DFT results

Crystal & Symmetry & System & experiment & Functional & Remark & Cell volume per atom [Å^3/atom] \\
\hline
HfSiO4 & F-43m & +1% isotropic strain within the (001) plane & unstrained HfSiO4 (I41/amd): volume 10.73 Å³/atom (diffraction) & DFT (PBE) & - & 23 \\
ordered Ba0.5Sr0.5GeO3 & P4/mmm & - & - & rigid-ion Morse (force field) & - & 12 \\
Fe4Co5Ni & P4/mmm & - & - & DFT (r2SCAN) & - & 11 \\
WNb3 & R-3m & - & - & DFT (r2SCAN) & - & 17 \\
TaAsO & C2/m & - & - & SevenNet-l3i5 (machine-learned potential) & - & 20 \\
CoNiSi2 & P4/mmm & - & - & DFT (PBE) & - & 11 \\
CoNi4Cu5 & P-6m2 & - & - & DFT (PBEsol) & doubtful & 11 \\
ordered Mg0.5Hg0.25Zn0.25O & P4/mmm & +1% isotropic strain within the (100) plane & - & DFT (r2SCAN) & - & 11 \\
ordered W0.25Mo0.75S2 & Imm2 & - & - & PET-OMat-S+D3(BJ) (machine-learned potential) & - & 18 \\
Cs2ZnSeSO6 & R-3m & ordered, space group R-3m, 0% unlike pairs & - & MACE-MPA-0 (machine-learned potential) & - & 18 \\
La2TiFeO6 & Fm-3m & - & - & PET-OMat-S (machine-learned potential) & - & 12 \\
ZrTiSi2 & P21/m & - & - & DFT (PBE) & - & 16 \\
SnBiSbS4 & R3m & - & - & DFT-LDA & - & 24 \\
ordered W0.25Mo0.75N & P63mc & - & - & PET-MAD-S 1.6 (machine-learned potential) & - & 10 \\
Cu2Te & Fm-3m & - & - & PET-OMAD-S (machine-learned potential) & - & 19 \\
zincblende MgS & - & - & MgS (Fm-3m): volume 17.61 Å³/atom (diffraction) & PET-OMat-S (machine-learned potential) & - & 23 \\